| Formula | Symmetry | System | Method | Volume [Å³ per atom] | observed |
|---|---|---|---|---|---|
| GaClF2 | P-1 | - | HSE06+D3 | 17.9 | - |
| triclinic Bi4PbGe5O18 | No. 1 | - | r2SCANh | 15.2 | - |
| MnFe4Si3 | Im-3m | - | r2SCAN meta-GGA | 10.4 | - |
| monoclinic W2Ta2Sc3CsO16 | No. 13 | - | HSE06 hybrid DFT | 12.9 | - |
| cubic RuCoFe2 | No. 225 | - | OFR2 | 12.2 | - |
| cubic ThGe | No. 225 | - | r2SCANh | 28.2 | volume 27.63 Å³/atom (diffraction) |
| rock-salt BaO | No. 225 | without spin polarization | r2SCAN+rVV10 | 21.0 | - |
| orthorhombic In2CuSr5 | No. 46 | - | r2SCAN meta-GGA | 37.5 | - |
| CaBePH | P4/nmm | - | HSE06 hybrid DFT | 14.0 | - |
| orthorhombic Ru2LiO4 | No. 62 | - | r2SCAN meta-GGA | 10.1 | - |
| orthorhombic FeZrGe2 | No. 55 | - | r2SCAN meta-GGA | 15.9 | - |
| monoclinic TaHf3Bi4Rb7O18 | No. 6 | - | r2SCAN meta-GGA | 18.4 | - |
| tetragonal SnHgK2Te4 | No. 121 | - | r2SCAN+rVV10 | 33.8 | - |
| hexagonal Sr3C14O3 | No. 174 | - | r2SCAN+rVV10 | 12.2 | - |
| monoclinic GaAgOS | No. 14 | - | HSE06 hybrid DFT | 18.8 | - |
| Ba8V15TcO40(SeO3)8 | Pm | - | r2SCAN meta-GGA | 14.2 | - |